First-principles data

crystal	symmetry	system	theory	result	measured
CuSe	P63mc	-	DFT (PBE)	volume 20.9 Å³/atom	CuSe (P63/mmc): volume = 19.31 Å³/atom (diffraction)
Zr3TiN4	P4/mmm	-	LDA (VWN)	calculated band gap 0.00 eV	-
cubic GeHfO3	Pm-3m, no. 221	external pressure of 3 GPa	DFT (PBEsol)	lowest optical phonon at the zone centre (negative if imaginary) -238.4 cm⁻¹; mean electronic relative permittivity 8.220; long-wavelength refractive index (mean over directions) 2.867; birefringence (extraordinary less ordinary index) 0.000	-
C14 SrMg2	P63/mmc	-	DFT (r2SCAN)	density of states within about 0.4 eV of the Fermi level 0.672 states/eV per atom	-
monoclinic Ti3NbO8	C2/m, no. 12	biaxial ε_∥ = +0.75%, (001) plane	DFT (PBE)	lattice constant a 9.483 Å; lattice constant b 6.031 Å; lattice constant c 4.663 Å; density 4.539 g/cm³; mean distance to the nearest neighbour 1.991 Å; shortest distance from Nb to its first shell of neighbours 2.002 Å	-
cubic Cr2MnO4	F-43m, no. 216	-	DFT (PBEsol)	net moment 0.86 μB/atom	Cr2MnO4 (spinel, Fd-3m): saturation moment per atom = 0.171 μB (net moment below Curie temperature, conical spiral structure)
trigonal Sc2LaN3	P-3m1, no. 164	in the unit cell of YSc2N3	MACE-MPA-0 (machine-learned potential)	bulk modulus 213 GPa	-
orthorhombic PbSnO2	Cmc21, no. 36	biaxial ε_∥ = +4.5%, (001) plane	DFT-LDA	calculated smallest direct gap 1.648 eV	-
tetragonal Pb2VSr	I4/mmm, no. 139	-	optB88-vdW	density of states within about 0.2 eV of the Fermi level 0.954 states/eV per atom	-
orthorhombic MoTi3CN3	Amm2, no. 38	biaxial ε_∥ = -3%, (001) plane	MACE-MPA-0 (machine-learned potential)	energy relative to the unstrained cell 39.42 meV/atom; mean in-plane stress, positive in tension -23.84 GPa	-
trigonal Ti3Sr2BaO9	P-3m1, no. 164	biaxial ε_∥ = -1%, (11-20) plane	DFT (PBEsol)	energy relative to the unstrained cell 2.926 meV/atom; mean in-plane stress, positive in tension -3.965 GPa	-
rhombohedral Sn2Cu3Co3	R-3m, no. 166	-	PW91	volume 13.9 Å³/atom	-
hexagonal Al4YTb	P6/mmm, no. 191	biaxial ε_∥ = +1.2%, (11-20) plane	DFT (PBEsol)	net moment 1.01 μB/atom	-
monoclinic In3As2Sb	Cm, no. 8	ordered Cm structure with 50% unlike-atom pairs	DFT (r2SCAN)	calculated band gap 0.00 eV	-
WTiSe2Te2	P3m1	-	rev-vdW-DF2	volume 23.6 Å³/atom	-
orthorhombic ordered Ge0.375Si0.625	Cmm2, no. 35	-1.6% axial strain in the [010] direction	SCAN	calculated band gap 0.46 eV	-
hexagonal Ni6CSn2	P-62m, no. 189	-	DFT (PBE)	lowest optical phonon at the zone centre (negative if imaginary) 31.70 cm⁻¹	-
hexagonal Ti5Ge3	P63/mcm, no. 193	biaxial ε_∥ = -2%, (11-20) plane	MACE-MPA-0 (machine-learned potential)	energy relative to the unstrained cell 9.400 meV/atom; mean in-plane stress, positive in tension -4.804 GPa	-
tetragonal LaTeCl	P4/nmm, no. 129	-2.4% axial strain in the [110] direction	DFT (r2SCAN)	mean transverse strain 0.561 %	-
rhombohedral VAlC2	R3m, no. 160	-	revPBE	mean electron mass 0.67 m_e	-
anatase TiO2	I41/amd, no. 141	biaxial ε_∥ = +2%, (001) plane	PBEsol+D3(BJ)	volume 11.3 Å³/atom	unstrained TiO2 (I41/amd): volume = 12.01 Å³/atom (diffraction)
tetragonal ordered Cd0.8Zn0.2Se	I-4m2, no. 119	-	Stillinger-Weber (force field)	volume 26.6 Å³/atom	-
orthorhombic ordered Sn0.5Ge1.5SiN4	Imm2, no. 44	biaxial ε_∥ = -1%, (001) plane	HSE06@PBE	calculated smallest direct gap 3.660 eV	-
2H-GaCuO2	P63/mmc, no. 194	biaxial ε_∥ = -0.5%, (11-20) plane	DFT-LDA	energy relative to the unstrained cell 0.849 meV/atom; mean in-plane stress, positive in tension -2.242 GPa	-